DFT results

crystal & space group & system & theory & remark & atomic volume [Å3/atom] & experiment \\
\hline
urea phase IV (CH4N2O) & - & - & PET-MAD-S 1.6+D3(BJ) (machine-learned potential) & - & 8 & - \\
tetragonal SnPb4SeTe4 & #139 & - & DFT-r2SCAN & - & 33 & - \\
tetragonal SbSO & #139 & at 6 GPa & DFT (LDA) & - & 16 & - \\
tetragonal Hf2GeSiO8 & #82 & under biaxial strain of +0.5% in the (001) plane & SevenNet-0 (machine-learned potential) & - & 10 & - \\
rhombohedral sodium mercury phosphide (Na4HgP2) & #166 & -0.75% [0001] uniaxial strain & DFT-PBEsol & - & 26 & unstrained Na4HgP2 (R-3m): volume = 26.32 Å³/atom (diffraction) \\
C20H20F6O4PS12 & P-1 & - & rVV10 & - & 12 & volume = 12.20 Å³/atom (293 K, diffraction) \\
orthorhombic magnesium zinc sulfide (MgZn5S6) & #21 & - & DFT-PBEsol & - & 20 & - \\
TaTiNb5Pd & Immm & - & DFT-PBEsol & - & 17 & - \\
Fe2Co7Pt3 & Cm & -3% biaxial strain in the (001) plane & EAM (force field) & - & 11 & - \\
triclinic palladium cobalt nickel antimonide (Pd2CoNiSb8) & #2 & under biaxial strain of -0.75% in the (001) plane & SevenNet-0 (machine-learned potential) & - & 22 & - \\
tetragonal intermetallic FePt3Ni12 & #123 & at 4 GPa & DFT-PBEsol & - & 11 & - \\
cubic BaSrScRuO6 & #216 & - & DFT-r2SCAN & not the ground state & 13 & - \\
cubic rubidium uranium bromide (Rb2UBr6) & #225 & - & rVV10+U & - & 36 & - \\
cubic intermetallic CrCo3 & #221 & - & DFT-r2SCAN & - & 10 & - \\
monoclinic MgHgZn2TeSe3 & #9 & - & DFT-r2SCAN & - & 27 & - \\
monoclinic C26H16O2 & #14 & at 0.5 GPa & r2SCAN+D3(BJ) & - & 9 & C26H16O2 (P21/c) at ambient pressure: volume = 10.26 Å³/atom (296 K, diffraction) \\
tetragonal intermetallic ZrPd2Cu & #139 & - & DFT-PBEsol & - & 15 & - \\
Tl2GeTe & I-42d & - & DFT-r2SCAN & - & 35 & - \\
tetragonal SbGaO2S & #99 & - & DFT-HSE06 & - & 15 & - \\
trigonal In5AlP5As & #156 & - & DFT-PBEsol & - & 25 & - \\
orthorhombic intermetallic Mn2Ni4PtPd & #47 & - & DFT-PBEsol & - & 12 & - \\
rhombohedral ordered In0.6Al0.4P & #166 & - & DFT-r2SCAN & - & 19 & - \\
monoclinic CuZnS2O8 & #12 & under biaxial strain of +2.25% in the (001) plane & DFT-r2SCAN & - & 11 & - \\
trigonal MgHg5S2Te4 & #156 & under biaxial strain of -1.2% in the (0001) plane & TM & - & 31 & - \\
trigonal intermetallic NiAu3InBi & #156 & - & DFT-PBEsol & doubtful: it relaxed to a cell whose proportions differ from the given one's by over 8% & 19 & - \\
tetragonal Cd2OTe & #122 & under biaxial strain of +0.75% in the (100) plane & PET-OMAD-S (machine-learned potential) & - & 23 & - \\
monoclinic SnSbSe2 & #11 & - & DFT-r2SCAN & - & 29 & - \\
Hf2FeMg & P4/mmm & - & PET-OMat-S (machine-learned potential) & - & 19 & - \\
orthorhombic Cu2SiTe3 & #44 & - & DFT-HSE06 & - & 26 & - \\
triclinic CdHgZn2Te2Se2 & #1 & - & DFT-PBEsol & - & 28 & - \\
tetragonal intermetallic MnAg7 & #139 & - & DFT-PBEsol & - & 16 & - \\
cubic rubidium gold rhodium fluoride (Rb2AuRhF6) & #225 & - & DFT-HSE06 & - & 17 & - \\